Simulation summary

| crystal | space group | system | method | remark | result | observed |
|---|---|---|---|---|---|---|
| KAgCdS2 | P2/c | - | HSE | - | computed band gap E_g 2.9 eV | KAgCdS2 (alloy, P-3m1): band gap = 1.92 eV (diffuse reflectance) |
| Sr2CaSbBr2Cl | P4/mmm | - | HISS | doubtful: it includes the strain energy of another functional's geometry | mixing enthalpy with respect to P4/mmm Sr2CaSbBr3 and P4/mmm Sr2CaSbCl3 2.342 meV per atom | - |
| NaBO2 | Cmc2_1 | [010] axis strained uniaxially by +1.5% | DD-RSH-CAM | - | computed minimum direct energy gap 9.447 eV | - |
| Li2ScGaTe4 | I-4 | - | r2SCAN+D3(BJ)-ATM | - | softest optical mode frequency at q = 0 (negative if unstable) 44.89 cm^-1; average high-frequency dielectric constant 6.098; polarization-averaged long-wavelength refractive index 2.469 | - |
| SnB2TiS6 | R-3 | +1% (0001) biaxial strain | r²SCAN | - | volume per atom 20 Å^3/atom | - |
| Ti4Ta4CrMo | P-1 | - | r2SCAN+SOC | - | computed band gap E_g 0.0 eV | - |
| HfO2 | P42/nmc | -2.4% biaxial strain in the (100) plane | r²SCAN | - | volume per atom 11 Å^3/atom | unstrained HfO2 (P21/c): volume = 11.53 Å³/atom (diffraction) |
| δ-AuSn | - | [1-100] axis strained uniaxially by +3% | SevenNet-l3i5 (machine-learned potential) | - | E(ε) − E(0) 2.543 meV per atom; uniaxial stress σ (positive in tension) 1.140 GPa | - |
| LuMo2Si2 | I4/mmm | - | HSE | - | electronic DOS in a window of about ±0.2 eV centered on the Fermi energy 0.555 states/eV per atom | - |
| ScZr2Si | I-4m2 | - | GGA-PBEsol | - | softest optical mode frequency at q = 0 (negative if unstable) 122.1 cm^-1 | - |
| LaGa2Sb | P4/mmm | - | HSE | - | volume per atom 24 Å^3/atom | - |
| YTiRuAg | P4mm | - | r²SCAN | - | E_f -0.3 eV atom⁻¹ | - |